In5BN6 in R3 / r²SCAN+rVV10 / CBM effective mass: 0.06 m₀
ordered LiTa0.5Nb0.5O3 in R-3, +1.5% biaxial strain in the (0001) plane / SevenNet-l3i5 (machine-learned potential) / volume: 11 Å³/atom
pseudobrookite ferric titanate, -1.5% biaxial strain in the (100) plane / rigid-ion Morse (force field) / elastic strain energy: 4.256 meV per atom / mean biaxial stress (tension positive): -4.195 GPa
AgInBi2 in Immm / PBEsol+D3(BJ) / density of states N(E) averaged over approximately EF ± 0.2 eV: 0.492 states/eV per atom / average band velocity magnitude at EF: 8.605 10⁵ m/s
TiAg in Pm-3m / WC / calculated band gap Eg: 0.0 eV
Cd2Zn4S3Te3 in Cm, +2% biaxial strain in the (001) plane / r²SCAN+D3(BJ)-ATM / hole effective mass (harmonic mean over directions): 0.295 m₀
NaMgAs in P4/nmm, -0.5% uniaxial strain along [100] / r2SCAN / unit cell dimension c: 7.118 Å / density: 2.967 g/cm³ / mean distance to the closest neighbouring atom: 2.771 Å / minimum distance from Mg to its nearest neighbors: 2.674 Å / longest Mg bond length in the first coordination shell: 2.681 Å / average transverse strain: 0.072 % [observed: unstrained NaMgAs (P4/nmm): c = 7.138 Å]
HfSn3Se8 in I-42m / PBE / density of states N(E) averaged over approximately EF ± 0.4 eV: 0.277 states/eV per atom
YHf2V in Pmm2 / optB88-vdW / density of states N(E) averaged over approximately EF ± 0.2 eV: 1.115 states/eV per atom / average band velocity magnitude at EF: 2.240 10⁵ m/s / spin polarization P close to the Fermi level: 5.36 % / largest on-site spin moment: 1.779 μ_B
YAgOTe in P3m1 / PBE / E_form: -1.4 eV/atom
HfZrTiN3 in P3m1, -2.4% biaxial strain in the (0001) plane / PBEsol / volume: 11 Å³/atom
trigonal magnesium antimonide / r²SCAN+D3(BJ) / calculated minimum direct band gap: 1.752 eV
CoNi2Si6 in Immm, +2.25% biaxial strain in the (001) plane / CHGNet 0.3.0 (machine-learned potential) / volume: 13 Å³/atom
TiSn2Si3O12 in P2, +2% biaxial strain in the (100) plane / PBEsol (remark: doubtful) / hole effective mass (harmonic mean over directions): 5.792 m₀
ZnSe in Fm-3m / PBEsol / c44: 35.88 GPa
CaCrF5 in C2/c / r2SCAN / net magnetic moment μ: 0.0 μB/atom